Formula  Symmetry  Case  Theory  Remark  Volume [Å³ per atom]  experimental value
Co2CdMgO4  Pm, no. 6  -  GGA-PBE  not the ground state  13.2  -
CrLiS2  C2/m, no. 12  -  GGA-PBEsol  -  14.9  CrLiS2 (P-3m1): volume = 15.57 Å³/atom (diffraction)
ordered Ta0.375Nb0.625N  Imm2, no. 44  -  GGA-PBE  -  10.7  -
AgAlS2  P3m1  +2% uniaxial strain along [1-100]  PBE+D3(BJ)  -  18.1  unstrained AgAlS2 (P3m1): volume = 18.14 Å³/atom (diffraction)
NbLi2Se2  P-4m2, no. 115  biaxial ε_∥ = +2.4%, (001) plane  r²SCAN  -  21.0  -
Al7Cu3Ir2Ru2  P4mm, no. 99  -  PET-OMAD-S (machine-learned potential)  -  13.1  -
Mo3WS5Se3  Cm, no. 8  biaxial ε_∥ = -1.5%, (100) plane  GFN1-xTB (tight binding)  doubtful: it relaxed to a cell whose proportions differ from the given one's by over 8%  17.7  -
Zn2CaAs2  P-3m1, no. 164  -  GGA-PBEsol  -  20.4  volume = 21.03 Å³/atom (diffraction)